First-principles data

HSE06 with spin-orbit coupling predicts that Ag3SbSe4 [No. 121] has a calculated band gap of 0.4 eV. the Bethe-Salpeter equation (on r2SCAN's bands, from HSE06's gap) predicts that K2SbOF5 [No. 144] (gap: HSE06) has a photon energy of the first bright exciton (counted from HSE06's gap) of 2.49 eV. HSE06 predicts that Ca5Cd2O7 [No. 166] has a calculated band gap of 4.1 eV. r2SCAN+U gives Ni21OsO22 [P-1] a bulk modulus of 214 GPa. r2SCAN predicts that NdRuGeF [P4/nmm] (face: (0 0 1)) has a share of the equilibrium shape on {001} of 29 %. r2SCAN+rVV10 predicts that the (11-1) surface plane of LaNbO4 [No. 13] has a surface energy of 0.9 J/m². HSE06 gives Ca3Sn2O7 [No. 36] a calculated band gap of 4.5 eV. r2SCAN gives orthorhombic SiP2 [No. 62] a magnetic moment of 0.0 μB per atom. PBEsol gives Ti2TaAuHgC2 [No. 10] a formation energy of -0.7 eV per atom. r2SCAN gives La2Y7HgN9 [P4/mmm] a volume of 17 Å³ per atom. HSE06 gives CuGa7Al7BiAs16 [No. 5] a formation energy of -0.4 eV per atom. r2SCAN gives CsCl-type PdCu a formation energy of -0.1 eV per atom. Experimentally, it has a formation enthalpy of -25.3 kJ/mol. r2SCAN gives NiAs-type BaO a formation energy of -2.6 eV per atom. When BaO (Fm-3m) is measured, the formation enthalpy is -558.2 kJ/mol, or -2.893 eV/atom (298 K). RPBE predicts that the (10-14) surface of CrBO3 [R-3c] (slab: large) has an adsorption energy of OH by RPBE of 0.51 eV. PBEsol predicts that Sc2SiTe [No. 166] has a bulk modulus of 74 GPa. r2SCAN gives ordered Sn0.8Ge0.2O [No. 85] a density of 6.05 g/cm³, an energy above competing phases of 96 meV/atom and a cohesive energy of 4.38 eV/atom.